Ge1 La2 Mg1 O6 [Fm-3m] was studied in r2SCAN, where its bulk modulus equals 185 GPa.
Within r2SCAN, W4CoNiB4 [Pmmm] is found to have a bulk modulus of 353 GPa.
magnesium ferrite [Imma] was studied in r2SCAN, where its bulk modulus equals 183 GPa. In experiments on MgFe2O4 (alloy, Fd-3m), the bulk modulus is 176.3 GPa (ultrasonics at 300 MPa).
N1 Ni2 Ta3 W1 [P4mm] was studied in r2SCAN, where its bulk modulus equals 264 GPa.
Within r2SCAN+rVV10, NaMg2GaTe4 [C2/m] is found to have a bulk modulus of 21 GPa.
Within r2SCAN+U, Ce7 Ni2 O16 [Cmmm] is found to have a bulk modulus of 176 GPa.
Within PBEsol, spinel GaV2O4 [Fd-3m] is found to have a bulk modulus of 207 GPa.
Al1 Cu1 Hf2 N4 [P3m1] was studied in r2SCAN, where its bulk modulus equals 206 GPa.
Within r2SCAN+rVV10, Sc1 Si1 Te1 [P-3m1] is found to have a bulk modulus of 39 GPa.
S4 Ta3 [P63/m] was studied in r2SCAN, where its bulk modulus equals 102 GPa.
Cu1 O1 Te1 Y1 [P4/nmm] was studied in r2SCAN, where its bulk modulus equals 82 GPa.
AgTa3S6 [P321] was studied in r2SCAN+rVV10, where its bulk modulus equals 67 GPa.